Simulation summary

CoFePt2Ni4 (Pmmm)
functional: PET-OMat-S (machine-learned potential)
atomic volume: 12.3 A^3/atom

HfV2GeSi (Pbcm)
functional: PBE
unit cell dimension a: 7.721 angstrom
lattice parameter b: 7.698 angstrom
c-axis length: 5.171 angstrom

Bi2O2S (I4/mmm)
functional: PET-OMAD-S (machine-learned potential)
remark: doubtful: the cell is unstable against strain in DFT
bulk elastic modulus: 90 GPa

ScIn2B3N6 (P31m)
functional: LDA
calculated Eg^dir: 1.872 eV

Ba3SrNb2O9 (P63/mmc)
functional: WC
reciprocal of the direction-averaged inverse hole effective mass: 2.401 mₑ

ScSi2NbO8 (I-4m2)
functional: PBE
reciprocal of the direction-averaged inverse hole effective mass: 2.568 mₑ

WC-type WN
functional: r2SCAN
bulk elastic modulus: 401 GPa
experimental value: bulk modulus = 383 GPa

ZrCrCo (Amm2)
functional: PBE
formation energy: -0.18 eV atom⁻¹

Mn2V4O13 (Fmmm)
functional: PBE+U
atomic volume: 13.3 A^3/atom

Al2O3 (Pnma)
functional: SevenNet-0 (machine-learned potential)
atomic volume: 8.4 A^3/atom
experimental value: Al2O3 (R-3c): volume = 8.50 Å³/atom (diffraction)

PtNiGe2 (Pmc21)
functional: revPBE
calculated band-gap energy: 0.00 eV

PtReS4 (P2/m)
functional: PBE
remark: doubtful: it includes the strain energy of another functional's geometry
formation energy: -0.21 eV atom⁻¹

VSnS3Se (P21/m), +1.5% uniaxial strain along [001]
functional: PBE+D3(BJ)
atomic volume: 20.6 A^3/atom

ordered ZnTe0.5Se0.5 (P-4m2), +0.5% biaxial strain in the (100) plane
functional: PET-MAD-S 1.6 (machine-learned potential)
E_strained − E_unstrained: 0.380 meV atom⁻¹
average in-plane stress (tensile positive): 0.495 GPa

K2BaSi4 (Ima2), +2.4% uniaxial strain along [010], other dimensions held
functional: PBE
E_strained − E_unstrained: 1.706 meV atom⁻¹
σ_uniaxial (tensile > 0): 0.714 GPa

Al6N5P (P3m1)
functional: PET-OMat-S (machine-learned potential)
remark: without LO-TO splitting
highest-frequency Γ mode without LO–TO splitting: 810 cm-1